Computed values

PBE run on ordered Mg0.5Zn0.5O (R-3m, No. 166), at the lattice parameters of MgMnO2 finished: calculated bandgap = 2.06 eV [experiment: Mg0.5Zn0.5O (alloy, P63mc): band gap = 4.5 eV (film)]
PBE run on zinc-blende ZnS (F-43m, No. 216), under biaxial strain of -2.4% in the (001) plane finished: total (electronic + ionic) dielectric constant = 9.1 [experiment: unstrained ZnS (cubic (-43m), F-43m): static permittivity = 8.37]
PBE+D3(BJ) run on CuPt-ordered Ga0.5Al0.5As (R3m, No. 160) finished: volume per atom = 22.9 Å³/atom
PBEsol run on Fe7Co (Cmmm) finished: magnetic moment per atom = 2.22 μB/atom
PBEsol run on MgI2, 2D slab, -1.6% in-plane uniaxial strain perpendicular to the shortest lattice vector finished: E_strain = 1.206 meV per atom, σ2D (uniaxial, tensile positive) = -0.478 N/m
PBE run on Hf2ZrSSe5 (P3m1) (remark: doubtful: the gap is so narrow that the bands may be inverted) finished: me* = 0.49 m₀
PBEsol+SOC run on delta-VN finished: density of electronic states g(E) within roughly 0.2 eV on either side of the Fermi level = 0.865 states/eV per atom, mean Fermi velocity ⟨vF⟩ = 4.306 10⁵ m/s
PBE+D3(BJ) run on WNbO4 (P-6m2, No. 187), under biaxial strain of +1.5% in the (0001) plane finished: a = 2.935 Å, c lattice constant = 9.794 Å, density ρ = 7.745 g cm⁻³, mean nearest-neighbour distance = 2.072 Å, d_min(W–first shell) = 2.076 Å, d_max from W to its first coordination shell = 2.076 Å
PBE+D3 run on MgCaGe (F-43m, No. 216) finished: lowest Γ-point phonon frequency excluding acoustic modes (imaginary reported as negative) = 202.1 cm^-1
rigid-ion Morse (force field) run on SnGeSi2O8 (Pm, No. 6), under biaxial strain of +1.5% in the (001) plane finished: volume per atom = 9.6 Å³/atom
WC run on Ge4SSe2Te (Pmm2, No. 25) finished: E_f = -0.23 eV atom⁻¹
PET-MAD-S 1.6 (machine-learned potential) run on Cd2Mg5O7 (I4/mmm, No. 139), under biaxial strain of -1.5% in the (001) plane finished: E_strain = 4.537 meV per atom, mean in-plane stress (negative in compression) = -4.782 GPa